With r2SCAN meta-GGA, we obtain for MoGa (Pnma, No. 62) a computed bandgap of 0.0 eV.
Calculations on Mg5ZnSe5Te (P3) with PET-OMat-S (machine-learned potential) yield a formation enthalpy of -1.1 eV/atom.
With r2SCAN meta-GGA, we obtain for LiTiRhGe (F-43m, No. 216) a Voigt-Reuss-Hill Poisson ratio ν_VRH of 0.291, a longitudinal acoustic velocity (polycrystalline average) of 6.049 km s⁻¹, a S-wave velocity of the polycrystalline material of 3.287 km s⁻¹ and a Debye temperature (elastic) of 456.5 K.
Calculations on As2PTe3 (Cm, No. 8) with rVV10 (remark: doubtful: the gap is so narrow that the bands may be crossed or inverted) yield a computed Eg (direct) of 0.035 eV.
With vdW-DF-cx, we obtain for Mo2Si (I4/mcm, No. 140) a density of states N(E) averaged over approximately EF ± 0.2 eV of 0.756 states/eV per atom.
With LAK, we obtain for Rh2In3 (P-3m1, No. 164) a density of states N(E) averaged over approximately EF ± 0.2 eV of 0.606 states/eV per atom.
Calculations on 21H-SiC (+1% biaxial strain parallel to (0001)) with r²SCAN+D3(BJ) yield a V/N of 10 Å^3/atom. As measured, unstrained SiC (24-layer polytype, R3m) has a volume of 10.37 Å³/atom (diffraction).
With MS-PBEl, we obtain for Pb4CdS2Se3 (R-3m, No. 166) (remark: doubtful: it includes the strain energy of another functional's geometry) a formation enthalpy of -0.5 eV/atom.